Computed values

Task: estimate the DFT-r2SCAN result for CoLu in Pm-3m.
Answer: volume 17.5 Å³ per atom

In the lab, TiO2 (P42/mnm) shows a volume of 10.38 Å³/atom (diffraction).
Task: estimate the DFT-r2SCAN result for fluorite titanium(IV) oxide.
Answer: volume 9.2 Å³ per atom

Task: estimate the GFN1-xTB (tight binding) result for C9Si7 in P3m1.
Answer: volume 11.0 Å³ per atom

Q: What does DFT-PBEsol give for Ru2Co3Ni in Pm (at 3 GPa)?
A: The volume is 11.3 Å³ per atom.

Q: What does DFT (LDA) give for Po3P2 in R-3m?
A: The volume is 27.0 Å³ per atom.

Q: What does DFT-r2SCAN give for K2PbI4 in Imma?
A: The volume is 43.5 Å³ per atom.

Task: estimate the vdW-DF-cx result for Sn4Au3Ba2As in P-4m2.
Answer: volume 26.0 Å³ per atom

Task: estimate the SevenNet-0 (machine-learned potential) result for Pt3CoIr4Sr8 in R3m.
Answer: volume 34.8 Å³ per atom

Task: estimate the MS-B86bl result for Co7Ti in P-6m2 (remark: doubtful).
Answer: volume 11.1 Å³ per atom

Q: What does DFT-PBEsol give for Pd3Se4 in Fd-3m?
A: The volume is 20.4 Å³ per atom.

Q: What does DFT-PBEsol give for UCaSi4 in C2/c?
A: The volume is 18.4 Å³ per atom.

Experimentally, unstrained SiO2 (P3221) has a volume of 13.03 Å³/atom (diffraction).
Task: estimate the DFT-r2SCAN result for beta-cristobalite silicon(IV) oxide in I-42d (+1.2% biaxial strain in the (100) plane).
Answer: volume 15.5 Å³ per atom